Al$_2$NbRu$_3$ in No. 164; r²SCAN; density of states within about 0.2 eV of the Fermi energy: 0.429 states/eV per atom
α-CTa2 in P-3m1; PET-MAD-S 1.6 (machine-learned potential); bulk modulus K: 247 GPa
shandite Ni$_3$S$_2$Sn$_2$, ε$_{biax}$ = +3% in the (11$\bar{2}$0) plane; vdW-DF2; V/N: 20.4 A^3/atom; vs experimental value: unstrained Ni3S2Sn2 (R-3m): volume 16.25 Å³/atom (diffraction)
Cr$_2$LaO$_6$Y in No. 146, +2% uniaxial deformation along [0001], cell otherwise fixed; PBEsol; magnetization M: 0.00 μ_B/atom
MnS$_5$Zn$_4$ in No. 156, (11$\bar{2}$0) plane strained biaxially by -2.4%, remaining dimensions unchanged; PBE; mean NN distance: 2.325 Å; minimum distance from Mn to its nearest neighbors: 2.360 Å; maximum first-shell Mn–neighbour separation r$_{max}$: 2.371 Å
Ag$_3$Au$_3$Sn$_2$ in No. 25; MACE-MPA-0 (machine-learned potential) (remark: without LO-TO splitting); ω$_{max}$(Γ): 128 cm⁻¹
HfN$_6$Zr$_5$ in No. 12; PET-OMAD-S (machine-learned potential); V/N: 11.7 A^3/atom
lithium bismuthate in No. 167, in the unit cell of LiNbO$_3$; SevenNet-0 (machine-learned potential); elastic stiffness coefficient c$_{44}$: 64.43 GPa
Ti3VO6 in Pm, -2% uniaxial strain along [010]; PET-OMat-S (machine-learned potential) (remark: doubtful: it relaxed to a cell whose proportions differ from the given one's by over 8%); V/N: 11.4 A^3/atom
CNVW in No. 160, uniaxial [0001] strain of +2%; r²SCAN; unit cell dimension a: 3.015 Å; length of lattice vector c: 15.12 Å; theoretical density: 10.92 g/cm³; mean NN distance: 2.065 Å; minimum distance from W to its nearest neighbors: 2.151 Å; maximum first-shell W–neighbour separation r$_{max}$: 2.168 Å
Si$_2$TaW in No. 47, pressure: 3 GPa; r²SCAN; V/N: 14.7 A^3/atom
germania in No. 62; PBE; theoretical density: 4.410 g/cm³; mean NN distance: 1.797 Å; unit cell dimension a: 5.081 Å; cell parameter along the b axis: 3.791 Å; length of lattice vector c: 8.181 Å; mean Ge-site bond distance (CN = 5): 1.864 Å; vs experimental value: GeO2 (phase not stated): density 4.228 g/cm³ (298 K)
fluorite-type tin dioxide in No. 225, in the unit cell of ZrO$_2$; r²SCAN; Poisson's ratio (Hill): 0.366; vs experimental value: unstrained SnO2 (rutile, P42/mnm): Poisson's ratio 0.294 (298 K, Hill average from single-crystal constants, ultrasonic pulse)
Br$_6$CdCs$_2$Pb in No. 123; PBEsol; formation energy per atom: -1.38 eV/atom
geikielite (MgTiO3) in R-3, at 2.5 GPa; LDA; computed lowest direct bandgap: 3.692 eV; vs experimental value: MgTiO3 (geikielite, R-3) at ambient pressure: band gap 3.7 eV
MoS$_7$TeW$_3$, nanosheet, biaxial strain ε$_∥$ = -2.4%; PBE; reciprocal of the direction-averaged inverse hole effective mass: 5.530 mₑ; ΔE vs. the undeformed cell: 18.64 meV/atom; average in-plane stress σ$_{2D}$ (+ tensile, − compressive): -4.239 N/m
O$_8$Ti$_3$W in No. 8, (001) plane strained biaxially by -2.4%, remaining dimensions unchanged; LDA; mean NN distance: 1.894 Å; minimum distance from O to its nearest neighbors: 1.881 Å; maximum first-shell O–neighbour separation r$_{max}$: 2.090 Å
Au2In in Amm2, +1.5% biaxial strain in the (001) plane; PBE (remark: doubtful); ΔE vs. the undeformed cell: 1.983 meV/atom
Co$_3$Fe$_4$Ni in No. 123, [100]–[001] shear strain: +3.38%; LDA; magnetization M: 2.06 μ_B/atom
NbS2Cl2 in C2/m, -0.8% uniaxial strain along [100]; PBE+D3(BJ); reciprocal of the direction-averaged inverse hole effective mass: 2.170 mₑ; ΔE vs. the undeformed cell: 0.458 meV/atom; uniaxial stress σ (positive in tension): -0.530 GPa
PtZr in No. 221; EAM (force field); V/N: 19.7 A^3/atom; vs experimental value: volume 18.13 Å³/atom (diffraction)
PtIn2 in Fm-3m; SCAN; density of states within about 0.2 eV of the Fermi energy: 0.359 states/eV per atom; mean carrier speed at the Fermi energy: 11.79 10⁵ m/s
Al$_2$As$_2$GaP in No. 119, ε$_{biax}$ = +2% in the (001) plane; PBE; lattice strain perpendicular to the (001) planes: -1.913 %
ordered Cd$_{0.25}$Zn$_{0.75}$O in No. 215; MACE-MPA-0 (machine-learned potential); aggregate compressional wave velocity V$_P$: 5.270 km/s; transverse sound velocity v$_t$ of the polycrystalline aggregate: 2.391 km/s; θ$_D$ from the mean sound velocity: 337.5 K